Calculated properties

V2Sn (space group Cmcm) / LDA / density of states within about 0.2 eV of the Fermi energy 0.875 states/eV per atom
WMo6 (space group C2/m) / r²SCAN / density of states within about 0.2 eV of the Fermi energy 0.574 states/eV per atom
MnPd3Au4 (space group Immm) / PBEsol / density of states within about 0.2 eV of the Fermi energy 0.378 states/eV per atom / spin polarization near EF -31.32 % / max. atomic spin moment ms 3.924 μ_B
SrCo4P3 (space group P4/mmm), on the lattice of SrRh4P3 / MS-PBEl / density of states within about 0.2 eV of the Fermi energy 0.560 states/eV per atom
WC-type zirconium monotelluride / PBEsol / density of states within about 0.2 eV of the Fermi energy 0.142 states/eV per atom
CoNi (space group Pmma), at 10 GPa / LDA / density of states within about 0.2 eV of the Fermi energy 1.029 states/eV per atom / average electron speed at the Fermi level 2.630 10⁵ m/s / spin polarization near EF -70.93 % / max. atomic spin moment ms 1.617 μ_B / E_MCA (positive: easy axis, negative: easy plane) -0.008 meV/atom / MCA energy density (+ easy axis, − easy plane) -0.126 MJ/m³ [experiment: Co0.5Ni0.5 (alloy, Fm-3m) at ambient pressure: magnetic anisotropy constant = -0.0108 MJ/m³ (293 K, K1; composition in %); CoNi (alloy, Fm-3m) at ambient pressure: ordered moment = 1.8 μB (for Co, neutron diffuse scattering)]
americium(III) iodide (AmI3) (space group P6_3/m) / r²SCAN (remark: doubtful) / density of states within about 0.2 eV of the Fermi energy 1.326 states/eV per atom / spin polarization near EF 98.80 % / elastic tensor component C11 10.53 GPa / elastic tensor component C12 16.17 GPa / elastic tensor component C13 17.71 GPa / elastic tensor component C33 39.08 GPa
Nb5Te2 (space group I4/mmm) / rVV10 / density of states within about 0.2 eV of the Fermi energy 0.951 states/eV per atom / arithmetic mean of the Voigt and Reuss shear moduli 23.44 GPa / isotropic Young's modulus in the Voigt–Reuss–Hill (VRH) scheme 63.37 GPa / elastic tensor component C11 164.2 GPa / elastic tensor component C12 72.77 GPa / elastic tensor component C13 38.95 GPa
Au2In2SnSb (space group R3m) / LDA / density of states within about 0.2 eV of the Fermi energy 0.316 states/eV per atom
NiGaSe2 (space group P-4m2), at 3 GPa / LAK / density of states within about 0.2 eV of the Fermi energy 0.658 states/eV per atom / average electron speed at the Fermi level 2.918 10⁵ m/s
PdTl6 (space group P4/mmm) / HSE12s+SOC / density of states within about 0.2 eV of the Fermi energy 0.385 states/eV per atom
NiPd2CuSn4 (space group C2/m), +1.2% uniaxial strain along [001] / r²SCAN / density of states within about 0.2 eV of the Fermi energy 0.448 states/eV per atom / ΔE vs. the undeformed cell 0.565 meV/atom / longitudinal stress in uniaxial tension (+) or compression (−) 0.768 GPa
Pt2Si (space group P-62m) / LAK / density of states within about 0.2 eV of the Fermi energy 0.197 states/eV per atom
BaPbTa2O6 (space group P4/mmm), +1% biaxial strain in the (001) plane / PBEsol / density of states within about 0.2 eV of the Fermi energy 0.343 states/eV per atom / ΔE vs. the undeformed cell 3.337 meV/atom / avg. in-plane stress (+ = tension) 4.104 GPa
Co2AgNi5 (space group P2), -0.75% biaxial strain in the (001) plane / r²SCAN / density of states within about 0.2 eV of the Fermi energy 0.945 states/eV per atom / spin polarization near EF -71.72 % / max. atomic spin moment ms 1.999 μ_B / ΔE vs. the undeformed cell 1.799 meV/atom / avg. in-plane stress (+ = tension) -3.091 GPa
GeSiC (space group Ima2), at 3 GPa / LDA / density of states within about 0.2 eV of the Fermi energy 0.385 states/eV per atom
SnGeTe3 (space group P-31m) / rev-vdW-DF2 / density of states within about 0.2 eV of the Fermi energy 0.399 states/eV per atom
V2Cr3Fe (space group R-3m) / r²SCAN / density of states within about 0.2 eV of the Fermi energy 1.468 states/eV per atom
K3MoO4 (space group I-43m) / v2-sregTM / density of states within about 0.2 eV of the Fermi energy 0.558 states/eV per atom / spin polarization near EF 99.91 % / max. atomic spin moment ms 0.715 μ_B
Pt2In (space group P6_3/mmc), at 10 GPa / r²SCAN / density of states within about 0.2 eV of the Fermi energy 0.253 states/eV per atom
Ru2AgCu5 (space group P3m1), +3% uniaxial strain along [0001] / LDA / density of states within about 0.2 eV of the Fermi energy 0.776 states/eV per atom / ΔE vs. the undeformed cell 8.124 meV/atom / longitudinal stress in uniaxial tension (+) or compression (−) 7.213 GPa
ScTa2Ga4 (space group I4/mmm), -1.5% biaxial strain in the (001) plane / LDA+SOC / density of states within about 0.2 eV of the Fermi energy 0.374 states/eV per atom / ΔE vs. the undeformed cell 7.124 meV/atom / avg. in-plane stress (+ = tension) -4.787 GPa
CoIrAl2 (space group I4/mmm) / PBEsol / density of states within about 0.2 eV of the Fermi energy 0.441 states/eV per atom
platinum monogermanide (PtGe) (space group P6_3/mmc) / r²SCAN / density of states within about 0.2 eV of the Fermi energy 0.410 states/eV per atom / average electron speed at the Fermi level 8.309 10⁵ m/s / arithmetic mean of the Voigt and Reuss shear moduli 51.32 GPa / isotropic Young's modulus in the Voigt–Reuss–Hill (VRH) scheme 139.8 GPa / elastic tensor component C11 212.3 GPa / elastic tensor component C12 148.7 GPa
WCl3 (space group Pm-3m) / LAK (remark: doubtful: a missing or small moment may come from starting with too little spin, or none) / density of states within about 0.2 eV of the Fermi energy 1.023 states/eV per atom / average electron speed at the Fermi level 4.025 10⁵ m/s
Zr2Co2Ag (space group Immm) / vdW-DF3-opt1 / density of states within about 0.2 eV of the Fermi energy 0.925 states/eV per atom
Co4Ag3Al (space group Cm), no spin / optB88-vdW / density of states within about 0.2 eV of the Fermi energy 1.408 states/eV per atom
SrMg6Al2 (space group P4/mmm), -0.75% biaxial strain in the (001) plane / TM (remark: doubtful) / density of states within about 0.2 eV of the Fermi energy 0.385 states/eV per atom
Ba2Ag2Zn4GaPb (space group C2), -1.6% uniaxial strain along [010] / SOGGA / density of states within about 0.2 eV of the Fermi energy 0.454 states/eV per atom / ΔE vs. the undeformed cell 0.786 meV/atom / longitudinal stress in uniaxial tension (+) or compression (−) -0.760 GPa
SrNbPO2 (space group P4/mmm) / r²SCAN / density of states within about 0.2 eV of the Fermi energy 0.080 states/eV per atom
Ti4AuAl3 (space group P4/mmm), on the lattice of Ti4AuIn3 / HSE06 / density of states within about 0.2 eV of the Fermi energy 0.725 states/eV per atom
RhLiZnGa (space group Pm) / MVS / density of states within about 0.2 eV of the Fermi energy 0.269 states/eV per atom